Simulation summary

compound	space group	case	theory	result	measured
LiCu2	P6/mmm	-	GGA-PBEsol	formation enthalpy 0.05 eV per atom	-
HfWN2	P-3m1	+1% biaxial strain in (10-10), no Poisson relaxation	GGA-PBEsol	mean distance to the closest neighbouring atom 2.222 Å; minimum distance from W to its nearest neighbors 2.203 Å; distance from tungsten to the furthest atom in its first coordination sphere 2.204 Å	-
ordered Hf0.25Ti0.75Si0.75Ge0.25	Pm	[001] axis strained uniaxially by +1%	GGA-PBE	distance from silicon to the furthest atom in its first coordination sphere 2.873 Å; strain averaged over the two transverse directions -0.281 %	-
Zn2STe	R3m	-	GGA-PBEsol	atomic volume 23.5 A^3/atom	-
PbBi2Te4	I-4m2	-	PET-OMat-S (machine-learned potential)	lowest zone-center optical phonon frequency (negative if imaginary) -78.26 cm^-1	-
WS2	-	sheet	PBE0@PBE	electron affinity χ 3.15 eV	-
SnGe3S4	Cmmm	on the lattice of SnGe3Se4	GGA-PBEsol	calculated E_gap 0.00 eV	Ge0.75Sn0.25S (Pnma): band gap = 1.4 eV (nanostructure, diffuse reflectance)
ordered Mg0.5Zn0.5SnO3	R3	-	GGA-PBE	calculated E_gap 2.06 eV	-